Computed values

Q: What does DFT (PBE) give for a sheet of AuBr?
A: The electron affinity χ is 3.40 eV.

Q: What does DFT (PBEsol) give for K2PdF4 (P4/mmm)?
A: The volume is 18.1 Å^3/atom.

Task: estimate the r2SCAN meta-GGA result for CdCuGeSiO6 (R3).
Answer: net magnetization 0.10 Bohr magnetons per atom

Task: estimate the DFT-LDA result for HfSnO4 (Cmmm) (+1% biaxial strain parallel to (001)).
Answer: lowest zone-center optical phonon frequency (negative if imaginary) 119.1 1/cm and mean clamped-ion dielectric constant 4.585

Q: What does DFT (PBE) give for NbSiC2 (P3m1) (+2% biaxial strain parallel to (0001))?
A: The volume is 12.7 Å^3/atom.

As measured, BaTiO3 (tetragonal, P4mm) has a smallest direct gap of 3.13 eV (single crystal, 298 K, from k^2 extrapolation, optical absorption edge).
Task: estimate the HSE06 hybrid DFT result for rhombohedral BaTiO3 (R3m).
Answer: calculated direct gap E_g,dir 4.466 eV

Q: What does DFT (PBEsol) give for BiSbSe3 (C2)?
A: The average first-shell bond length around the Se site is 2.840 Å.

Q: What does rigid-ion Morse (force field) give for MgZn3O4 (Amm2) (-3.6% biaxial strain parallel to (010))?
A: The elastic strain energy is 22.51 meV per atom and the average in-plane stress (tensile positive) is -8.393 GPa.

Q: What does DFT (PBE) give for BaMnSb2 (I4/mmm) (-1.2% biaxial strain parallel to (001)) (remark: not the ground state)?
A: The strain component in the direction normal to (001) is 1.305 %.

Q: What does LDA+U give for NaTaN2 (R-3m) (on the lattice of CuTaN2)?
A: The electron band mass is 0.76 m_e.

Experiment gives Ag (P63/mmc) a volume of 17.81 Å³/atom (diffraction).
Task: estimate the vdW-DF result for hcp Ag (P63/mmc).
Answer: volume 19.2 Å^3/atom

Q: What does DFT (PBEsol) give for ZrSi2N4 (P21/m) (remark: doubtful)?
A: The electron band mass is 1.56 m_e.